We ran mBEEF on trigonal C2Hf3ScSe2 (space group P3m1) (on the lattice of ScHf3C2S2) and found that its density of electronic states g(E) within roughly 0.2 eV on either side of the Fermi level is 0.297 states/eV per atom.
When tetragonal Hf-Au compound HfAu2 (space group I4/mmm) (at 3 GPa) is calculated with PBEsol, the minimum optical phonon frequency ω_min at the Γ point (imaginary modes negative) is 104.0 cm-1.
When TiRh4Zn2Ge (space group P4/mmm) (-2% biaxial strain in the (001) plane) is calculated with r2SCAN, the out-of-plane strain ε⊥ for the (001) orientation is 3.234 %.
When hexagonal NiS2 (nickel sulfide) (space group P63mc) (-3.6% uniaxial strain along [11-20]) is calculated with r²SCAN-L, the calculated band gap is 0.0 eV. In experiments on unstrained NiS2 (cubic pyrite, Pa-3), the band gap is 0.5 eV (optical spectroscopy).
When rhombohedral ordered PbS0.5Te0.5 (space group R3m) (+0.5% biaxial strain in the (0001) plane) is calculated with PBEsol, the calculated band gap is 0.5 eV.
We ran r2SCAN on monoclinic Ca2ScAgS4 (calcium scandium silver sulfide) (space group P2/m) (remark: doubtful: it includes the strain energy of another functional's geometry) and found that its E_f is -1.9 eV/atom.
When hexagonal Mn-Ni compound MnNi5 (space group P-62m) (-2.25% biaxial strain in the (0001) plane) is calculated with BLYP+SOC, the density of electronic states g(E) within roughly 0.2 eV on either side of the Fermi level is 1.368 states/eV per atom, the maximum local spin moment is 2.723 Bohr magnetons and the maximum absolute site-resolved orbital moment m_orb is 0.039 Bohr magnetons.
When monoclinic C10H8BrN3O2 (space group P21/m) (-2% biaxial strain in the (001) plane) is calculated with vdW-DF-cx (remark: doubtful), the electron band mass is 8.42 m₀.
When α-B (space group R-3m) (+0.8% uniaxial strain along [11-20]) is calculated with MACE-MPA-0 (machine-learned potential), the V/N is 7 Å^3/atom. Experiment gives unstrained B (R-3m) a volume of 7.32 Å³/atom (diffraction).
When monoclinic BaGeO5Zr (space group C2/c) is calculated with r²SCAN+rVV10, the energy at which optical absorption first reaches 10 per micrometre is 5.253 eV, the optical reflectivity at a wavelength of 589 nm is 10.71 %, the optical constant n at 589 nm is 1.973, the imaginary refractive index (589 nm) is 0.000, the optical constant n at 193 nm is 2.254 and the imaginary refractive index (193 nm) is 1.066.
We ran OFR2 on tetragonal Ni5InP (nickel indium phosphide) (space group P4/mmm) and found that its E_f is -0.3 eV/atom.
We ran MACE-MPA-0 (machine-learned potential) on trigonal Cu-Al-Sn compound Cu4Al3Sn3 (space group P3m1) and found that its minimum optical phonon frequency ω_min at the Γ point (imaginary modes negative) is 51.16 cm-1.